First-principles data

SnGe$_2$SeTe$_2$ (space group #156); HSE06; calculated smallest direct gap 0.470 eV
ordered WS$_{0.5}$Se$_{1.5}$ (space group #31); HSE06@PBE; calculated smallest direct gap 1.740 eV
GeSiN$_2$O (010) surface (space group #8), 6.0 Å thin film; HSEsol; calculated smallest direct gap 3.329 eV
zinc-blende cadmium monosulfide (110) surface, 4.2 Å thin film; HSE06@PBE; calculated smallest direct gap 2.998 eV; vs expt.: bulk CdS (sphalerite, F-43m): band gap = 2.42 eV (298 K)
InGa5Te6 (space group Cm), sheet, 1 layer; HSE06; calculated smallest direct gap 2.031 eV
CdI2-type hafnium(IV) sulfide, freestanding sheet, 4-layer stack; PBE+rVV10L; calculated smallest direct gap 1.905 eV
hexagonal lanthanum trichloride; r2SCAN; calculated smallest direct gap 4.509 eV; vs expt.: optical gap = 6.53 eV (10 K, luminescence excitation spectrum)
ordered Hg$_{0.8}$Zn$_{0.2}$S (11$\bar{2}$0) surface (space group #160), 8.3 Å thin film; PBEsol; calculated smallest direct gap 0.875 eV
gallium mononitride, film, in (10$\bar{1}$0) orientation,, ca. 11 Å thick, outermost gallium exchanged for indium; HSE06@PBE; calculated smallest direct gap 1.385 eV
ordered Cd$_{0.5}$Hg$_{0.5}$S (100) surface (space group #31), 8.3 Å thin film; HSE06@PBE; calculated smallest direct gap 2.247 eV
ordered In$_{0.5}$Al$_{0.5}$N (space group #31); HSE06@PBE; calculated smallest direct gap 2.171 eV; vs expt.: In0.5Al0.5N (alloy, wurtzite, P63mc): optical gap = 2.56 eV (film, sputtered on sapphire, degenerate n-type 10^20-10^21 cm-3, Burstein-Moss shifted)
sodium tetrachlorobismuthate (space group #12); r2SCAN; calculated smallest direct gap 3.128 eV